Compound & Symmetry & Case & measured & Functional & Result \\
\hline
Hf2Ga & I4/mcm & - & - & DFT-PBE & enthalpy of formation -0.4 eV/atom \\
InP3 & R-3m & - & - & DFT-HSE06 & computed bandgap 0.0 eV \\
MnO(OH) & P21 & - & MnO(OH) (monoclinic, P21/c): density 4.3 g/cm³ (298 K) & DFT-r2SCAN & D_calc 4.42 g/cm³; energy above the convex hull of competing phases 25 meV/atom; cohesion energy 4.49 eV/atom \\
Sb2Te2Se & R-3m & - & Sb2Te2Se (alloy, R-3m): band gap 0.38 eV (4.2 K, infrared transmission) & DFT-HSE06 & computed bandgap 0.2 eV \\
PdMnCs2Cl6 & P4/mmm, no. 123 & - & - & r2SCAN+U+rVV10 & computed bandgap 0.9 eV \\
LaAuSn & P-6m2 & no spin & - & DFT-r2SCAN & D_calc 9.42 g/cm³; cohesion energy 4.45 eV/atom; DOS at EF 0.711 per eV per atom \\
Mn12MgLu10C18 & I-43m, no. 217 & - & - & DFT-r2SCAN & enthalpy of formation -0.4 eV/atom \\
Sn2NaCsSe5 & Cc, no. 9 & - & - & DFT-PBEsol & enthalpy of formation -0.7 eV/atom \\
FeCu2Li3O6 & C2/m, no. 12 & start: HSE06 & - & G0W0 from HSE06 & G0W0 quasiparticle band gap with an HSE06 starting point 2.37 eV; smallest same-spin direct gap from G0W0 on top of HSE06 2.80 eV; CBM spin splitting ΔE_CBM (G₀W₀/HSE06) 4.26 eV; exchange splitting of the valence band maximum from G0W0 on top of HSE06 0.40 eV \\
ScNaSi2O6 & Pbcn, no. 60 & - & - & DFT-r2SCAN & enthalpy of formation -3.2 eV/atom \\
KCoO2 & I-42d & - & - & r2SCAN+U & computed bandgap 1.3 eV \\
PbMn2O3(CO3) & R3 & - & - & r2SCAN+rVV10 & computed min. direct gap 0.82 eV \\